Simulation summary

Within r2SCAN+rVV10, ScMnInBi3 (C2/m) is found to have a calculated band-gap energy of 0.0 eV.
Ge2 S6 Te1 (P1) was studied in r2SCAN+rVV10, where its calculated band-gap energy equals 2.1 eV.
Within r²SCAN, Ir1 Sn1 Zr2 (P2$_{1}$/c) (ISPIN = 1) is found to have a calculated band-gap energy of 0.0 eV.
Ba2Sr2BiSbTe (P212121) was studied in HSE, where its calculated band-gap energy equals 1.7 eV.
Pt1 Sn3 Ta2 (Pmma) was studied in r²SCAN, where its calculated band-gap energy equals 0.0 eV.
Nb1 S6 Si1 Sn2 (R$\bar{3}$m) was studied in r2SCAN+rVV10, where its calculated band-gap energy equals 0.0 eV.
Mg1 O3 Se1 (Pnma) was studied in r2SCAN+rVV10, where its calculated band-gap energy equals 4.6 eV.
Cr1 F7 W1 (P4$_{2}$/mmc) was studied in r2SCAN+U+rVV10, where its calculated band-gap energy equals 1.3 eV.
As1 Au1 Cu2 S4 (I$\bar{4}$2m) was studied in HSE, where its calculated band-gap energy equals 0.8 eV.
MgHfPt2Sb2 (Pmn21) was studied in r2SCAN+rVV10, where its calculated band-gap energy equals 0.0 eV.
Within HSE, Ge1 Li2 Mn2 O5 (Cm) is found to have a calculated band-gap energy of 2.1 eV.
Ba1 Cr2 F12 Mn2 (R3m) was studied in r²SCAN, where its calculated band-gap energy equals 2.0 eV.
Be4 Ni1 O5 (Pca2$_{1}$) was studied in r2SCAN+U, where its calculated band-gap energy equals 3.0 eV.
Within HSE, Mg12Bi7Sb (R-3) is found to have a calculated band-gap energy of 0.7 eV.
Within HSE, Na4 Nb1 O5 (P$\bar{1}$) is found to have a calculated band-gap energy of 2.4 eV.
Ge1 S1 Te1 (P2$_{1}$/c) was studied in r2SCAN+rVV10, where its calculated band-gap energy equals 1.1 eV.
B2 Ba1 O6 Zr1 (P2$_{1}$/m) was studied in r²SCAN, where its calculated band-gap energy equals 3.9 eV.
Within DD-r2SCANH, gamma-Ca$_{2}$SiO$_{4}$ is found to have a calculated band-gap energy of 7.9 eV.
Within r²SCAN, B3 Fe7 (P6$_{3}$mc) is found to have a calculated band-gap energy of 0.0 eV.
Al1 Ru3 Sn4 (P$\bar{4}$n2) (ISPIN = 1) was studied in r2SCAN+rVV10, where its calculated band-gap energy equals 0.0 eV.
GaRhWO6 (P42nm) was studied in r2SCANh, where its calculated band-gap energy equals 1.8 eV.
Fe21 Mg7 N1 O39 Zn2 (Cm) was studied in HSE, where its calculated band-gap energy equals 1.5 eV.
B2 Be1 (F$\bar{4}$3m) was studied in HSE, where its calculated band-gap energy equals 1.5 eV.
Bi1 Na3 O4 (P2/c) was studied in HSE, where its calculated band-gap energy equals 2.6 eV. In the lab, it shows a band gap of 2.61 eV (monoclinic, powder).
Cs2MgGe4 (Cmcm) was studied in HSE, where its calculated band-gap energy equals 1.7 eV.
Within r²SCAN, Y3MgSn2 (P-3m1) is found to have a calculated band-gap energy of 0.0 eV.
Mo4 N5 Y1 (P4/mmm) was studied in r2SCAN+rVV10, where its calculated band-gap energy equals 0.0 eV.
gamma-NaAlO$_{2}$ was studied in HSE, where its calculated band-gap energy equals 5.5 eV.
Pt3 Sb1 (I4/mmm) was studied in HSE06 with spin-orbit coupling, where its calculated band-gap energy equals 0.0 eV.
Ge3 Ni1 (P2$_{1}$) was studied in r²SCAN, where its calculated band-gap energy equals 0.0 eV.
Be4 Ca1 Mg1 P4 (I$\bar{4}$m2) was studied in HSE, where its calculated band-gap energy equals 1.6 eV.
Na1 Nb6 O36 Sr3 Te3 W3 (P1) was studied in r²SCAN, where its calculated band-gap energy equals 0.0 eV.